Q: What does HSE06 give for orthorhombic Eu2I2O (Ibam)?
A: The calculated largest eigenvalue gap in the neighborhood of the Fermi level is 1.396 eV, the calculated gap between the highest occupied and lowest unoccupied levels is 1.396 eV and the highest spin moment of any atom is 6.798 μ_B.

Q: What does HSE06 give for an iron substitutional on tin in tetragonal O4SnSr2 (P42/ncm) (1 in 4)?
A: The calculated largest eigenvalue gap in the neighborhood of the Fermi level is 1.683 eV, the calculated gap between the highest occupied and lowest unoccupied levels is 1.683 eV, the net spin magnetisation per cell is 4 μ_B and the highest spin moment of any atom is 3.465 μ_B.
When undoped O4SnSr2 (Cmce) is measured, the optical gap is 4.6 eV (roughly, at an unstated temperature, by optical absorption).

Q: What does PBEsol give for the (001) cubic InPtSr surface (P213) (7.0 Å film)?
A: The density of states within about 0.2 eV of the Fermi energy is 0.440 states/eV per atom.

Q: What does MACE-MPA-0 (machine-learned potential) give for the (100) perovskite BiInO3 surface (Pna21) (11.9 Å film)?
A: The surface energy γ is 0.72 J/m^2.

Task: estimate the SevenNet-l3i5 (machine-learned potential) result for a cadmium substitutional on tin in tetragonal CoSnTi4 (P4/mcc) (1 in 4).
Answer: substitution energy 0.20 eV

Task: estimate the MS0 result for the (100) tetragonal CoHfSi2Zr surface (I-4m2) (3.8 Å film).
Answer: magnetic moment 0.20 μ_B/atom

Q: What does r2SCAN give for the (101) surface of Mg5Zn4Al4 (I4/m) (7.6 Å film)?
A: The ⟨dNN⟩ is 2.633 Å, the geometric slab thickness excluding atomic radii is 5.930 Å and the minimum distance between any two atoms is 2.545 Å.

Q: What does HSE06 give for monoclinic C3GaGe3N (Pm)?
A: The density ρ is 5.965 g/cc, the ⟨dNN⟩ is 1.952 Å, the unit-cell parameter a is 5.265 Å, the b-axis lattice constant is 3.211 Å, the length of lattice vector c is 5.561 Å and the lattice parameter β (conventional cell) is 90.09 degrees.

Task: estimate the r2SCAN result for tetragonal MnPd3Zn4 (P4/mmm).
Answer: volume per atom 14.1 Å³ per atom

Q: What does r²SCAN+D3(BJ) give for the (010) orthorhombic Ga2Ir3La3 surface (Cmcm) (11.8 Å film)?
A: The calculated VBM–CBM gap is 0.00 eV.

Task: estimate the PBEsol result for Bi substituting for Si (site 3 of 3) in Fe11Si5 (Pm-3m) (10% Bi).
Answer: unit-cell parameter a 5.572 Å, mean dopant-site bond length (CN = 8) 2.514 Å and volume change per atom 3.851 %

Task: estimate the BLYP result for orthorhombic C5Ta2W3 (Amm2).
Answer: density of states within about 0.4 eV of the Fermi energy 0.495 states/eV per atom

Q: What does LDA give for the (010) orthorhombic Cd2HgO3 surface (Imm2) (10.8 Å film) (remark: doubtful: the gap is so narrow that the bands may be crossed or inverted)?
A: The calculated minimum vertical band gap is 0.113 eV.

Q: What does LDA give for the (001) monoclinic Fe2Ir5Ni2 surface (C2/m) (11.1 Å film) (remark: not the ground state; doubtful: it includes the strain energy of another functional's geometry)?
A: The surface energy γ is 3.43 J/m^2.

Task: estimate the HSE06 result for a neutral vacant yttrium site in tetragonal BPd6Y2 (P4/mmm) (36-atom cell).
Answer: density of states within about 0.4 eV of the Fermi energy 0.238 states/eV per atom

Q: What does r²SCAN+SOC give for Ge substituting for Ga (4-fold site) in Y2Ir4NiGa3 (C222) (1 in 9) (remark: doubtful: it includes the strain energy of another functional's geometry)?
A: The substitution energy is -0.03 eV.

Task: estimate the vdW-DF-cx result for a neutral Ir vacancy in IrRh2NiAl4 (R-3m) (32-atom cell, from the pure elements) (remark: doubtful: it includes the strain energy of another functional's geometry).
Answer: ΔEf 1.69 eV

Q: What does LDA give for a tellurium substitutional on lutetium in M'-type LuO4Ta (1 in 4) (remark: doubtful)?
A: The net spin magnetisation per cell is 0.099 μ_B and the highest spin moment of any atom is 0.024 μ_B.

Q: What does rMS-RPBEl give for Zr substituting for Fe in Heusler FeCo2Ge (Fm-3m) (1 in 8) (remark: doubtful: it includes the strain energy of another functional's geometry)?
A: The substitution energy is -0.22 eV.

Q: What does CHGNet 0.3.0 (machine-learned potential) give for the (001) tetragonal CaCoF4 surface (I41/a) (10.9 Å film)?
A: The surface energy γ is 0.32 J/m^2.

Q: What does r2SCAN give for MgTaPd6 (P4/mmm)?
A: The unit-cell parameter a is 3.941 Å and the length of lattice vector c is 7.825 Å.

Q: What does PBEsol+DMFT give for MgMn2P2O8F2 (P-1)?
A: The maximum long-time d-shell magnetic moment in the paramagnetic phase is 3.939 μ_B and the largest instantaneous d-shell magnetic moment is 4.008 μ_B.

Q: What does PBEsol+DMFT give for monoclinic Ca2GaIrRh (C2)?
A: The calculated VBM–CBM gap is 0.00 eV.

Task: estimate the HSE06 result for a (10-10) slab of AuInPd2Sn2 (about 12 Å thick (on the ordered crystal's own axes), with Pb for the outermost Sn) (remark: doubtful: the cells may differ in a second way, such as a distortion that only some of them made, so their differences needn't come from the stated change).
Answer: WF 4.00 eV